{"compound": "Ba₃HfNb₂O₉", "space_group": "#123", "method": "r2SCAN+rVV10", "remark": "doubtful: it includes the strain energy of another functional's geometry", "formation energy per atom [eV per atom]": -3.37}
{"compound": "SiGe", "space_group": "P3m1", "system": "+2% uniaxial strain along [0001], other dimensions held", "method": "HSE06", "calculated smallest direct gap [eV]": 1.529}
{"compound": "ScGe₂SbTe₅", "space_group": "#156", "system": "biaxially strained by -0.5% in the (0001) plane", "method": "rev-vdW-DF2", "lattice strain perpendicular to the (0001) planes [%]": 0.369}
{"compound": "Pb₂ZrSnO₆", "space_group": "#107", "method": "mBJ", "orientationally averaged effective hole mass (harmonic average) [m0]": 0.785}
{"compound": "ordered Sn₀.₅Ge₀.₂₅Si₀.₂₅", "space_group": "#25", "method": "PET-MAD-S 1.6 (machine-learned potential)", "polycrystalline shear modulus in the Voigt-Reuss-Hill approximation [GPa]": 28.54, "Young's modulus E in the Hill approximation [GPa]": 72.70}
{"compound": "ordered Hf₀.₄Ti₀.₆N", "space_group": "#166", "system": "uniaxial strain ∥ [112̄0]: +1%", "method": "PBE", "average DOS within approximately ±0.2 eV of the Fermi level [states/eV per atom]": 0.396, "energy relative to the unstrained structure [meV atom⁻¹]": 1.240, "uniaxial stress (tension positive) [GPa]": 3.907}
{"compound": "Pt4B3", "space_group": "C2/c", "method": "PET-OMat-S (machine-learned potential)", "remark": "without LO-TO splitting", "top zone-centre optical mode [cm^-1]": 667}
{"compound": "Ti2TaNbN4", "space_group": "R3m", "method": "PET-OMAD-S (machine-learned potential)", "volume [A^3/atom]": 9.9}
{"compound": "ordered W₀.₅Mo₀.₅Te₂", "space_group": "#187", "system": "at p = 2 GPa", "method": "rev-vdW-DF2", "unit-cell edge length a [angstrom]": 3.517, "unit-cell parameter c [angstrom]": 13.73, "ρ_calc [g cm⁻³]": 8.924, "mean nearest-neighbour (NN) spacing [angstrom]": 2.730, "minimum first-shell distance around Mo [angstrom]": 2.727, "longest Mo bond length in the first coordination shell [angstrom]": 2.727}
{"compound": "wurtzite GaN", "system": "uniaxial strain ∥ [11̄00]: +2.4%", "method": "PBEsol", "volume [A^3/atom]": 11.5, "observed": "unstrained GaN (P63mc): volume = 11.52 Å³/atom (diffraction)"}
{"compound": "PVTe₄", "space_group": "#65", "system": "at p = 0.5 GPa", "method": "PBE", "calculated bandgap energy [eV]": 0.00}
{"compound": "RuPdNi₂Si₂Ge₂", "space_group": "#6", "method": "PBEsol", "average Ru-site bond length (10 nearest neighbors) [angstrom]": 2.617}
{"compound": "δ-ZrH2", "space_group": "Fm-3m", "method": "r2SCAN", "remark": "doubtful: the cell is unstable against strain in DFT", "elastic constant C11 [GPa]": 72.45, "elastic constant C12 [GPa]": 172.6, "elastic constant C44 [GPa]": -55.31}
{"compound": "NaInO2", "space_group": "P4mm", "method": "PBE", "volume [A^3/atom]": 15.0}
{"compound": "CdHfMoO₆", "space_group": "#149", "method": "vdW-DF-C09", "K0 [GPa]": 135}
{"compound": "ordered NaTa₀.₅Nb₀.₅O₃", "space_group": "#148", "method": "r2SCAN", "remark": "doubtful", "orientationally averaged effective hole mass (harmonic average) [m0]": 3.556}
{"compound": "TiZr₂O₆", "space_group": "#71", "system": "at p = 5 GPa", "method": "LDA", "longest Ti bond length in the first coordination shell [angstrom]": 2.102, "(V − V0)/V0 [%]": -1.751}
{"compound": "ordered Cd₀.₂₅Zn₀.₇₅Te", "space_group": "#8", "system": "under biaxial strain of -2.25% in the (001) plane, other dimensions fixed", "method": "HSE06@PBE", "calculated bandgap energy [eV]": 2.04}
{"compound": "Mo", "space_group": "Im-3m", "method": "PBEsol", "average DOS within approximately ±0.2 eV of the Fermi level [states/eV per atom]": 0.622, "average band velocity magnitude at EF [10⁵ m/s]": 7.971, "polycrystalline shear modulus in the Voigt-Reuss-Hill approximation [GPa]": 124.7, "Young's modulus E in the Hill approximation [GPa]": 326.0, "elastic constant C11 [GPa]": 493.5, "elastic constant C12 [GPa]": 175.0, "observed": "shear modulus = 120 GPa (polycrystal, arc-cast), Young's modulus = 325 GPa (293 K), C11 = 460 GPa (bcc), C12 = 176 GPa (bcc)"}
{"compound": "cubic double perovskite Sr₂MnMoO₆", "method": "LDA", "average DOS within approximately ±0.2 eV of the Fermi level [states/eV per atom]": 0.328, "spin polarisation of the electronic states near the Fermi level [%]": 9.61, "largest atomic spin magnetic moment [μ_B]": 3.338, "observed": "Sr2MnMoO6 (P21/c): ordered moment = 4.17 μB (for Mn, 1.8 K, neutron powder diffraction)"}
{"compound": "LaFeO₃", "space_group": "#167", "system": "initially R3̄c", "method": "MACE-MPA-0 (machine-learned potential)", "volume [A^3/atom]": 12.5, "observed": "LaFeO3 (Pnma): volume = 12.11 Å³/atom (diffraction)"}
{"compound": "colquiriite LiCaAlF₆", "method": "LDA", "effective mass of electrons [m0]": 0.57}
{"compound": "ordered Ge₀.₅Si₀.₅O₂", "space_group": "#3", "method": "BLYP", "remark": "doubtful: it includes the strain energy of another functional's geometry", "formation energy per atom [eV per atom]": -2.18}
{"compound": "α-Si₃N₄", "method": "AM05", "calculated bandgap energy [eV]": 4.59, "observed": "optical gap = 5.6 eV (powder, diffuse reflectance edge)"}
{"compound": "ZrSnGe₃SiN₈", "space_group": "#6", "method": "optB88-vdW", "remark": "doubtful", "orientationally averaged effective hole mass (harmonic average) [m0]": 1.495}
{"compound": "ordered LiCl₀.₇₅Br₀.₂₅", "space_group": "#12", "system": "under biaxial strain of +2.4% in the (010) plane, other dimensions fixed", "method": "r2SCAN", "effective mass of electrons [m0]": 0.46}
{"compound": "PbSnI₆", "space_group": "#146", "system": "uniaxial [112̄0] strain of -2.4%, laterally clamped", "method": "rev-vdW-DF2", "orientationally averaged effective hole mass (harmonic average) [m0]": 0.873, "energy relative to the unstrained structure [meV atom⁻¹]": 1.621, "uniaxial stress (tension positive) [GPa]": -0.526}
{"compound": "Sc₂InN₃", "space_group": "#71", "method": "PBE", "unit-cell edge length a [angstrom]": 3.253, "length of lattice vector b [angstrom]": 4.589, "unit-cell parameter c [angstrom]": 9.687, "ρ_calc [g cm⁻³]": 5.667, "mean nearest-neighbour (NN) spacing [angstrom]": 2.248, "minimum first-shell distance around In [angstrom]": 2.294}
{"compound": "Tb₂Cr₁₇B₂", "space_group": "#12", "method": "PBE", "unit-cell edge length a [angstrom]": 9.881, "length of lattice vector b [angstrom]": 8.451, "unit-cell parameter c [angstrom]": 6.623, "cell angle beta (conventional cell) [°]": 97.40}
{"compound": "RuCoAl2", "space_group": "P4/mmm", "method": "PBE", "unit-cell edge length a [angstrom]": 2.943, "unit-cell parameter c [angstrom]": 5.845, "ρ_calc [g cm⁻³]": 7.020, "mean nearest-neighbour (NN) spacing [angstrom]": 2.530}
{"compound": "h-BN", "space_group": "#194", "system": "uniaxial strain ∥ [112̄0]: -2.4%", "method": "GFN1-xTB (tight binding)", "volume [A^3/atom]": 9.1, "observed": "unstrained BN (P63/mmc): volume = 9.04 Å³/atom (diffraction)"}
{"compound": "TaNb₂N₃", "space_group": "#155", "method": "PET-MAD-S 1.6 (machine-learned potential)", "remark": "without LO-TO splitting", "top zone-centre optical mode [cm^-1]": 560}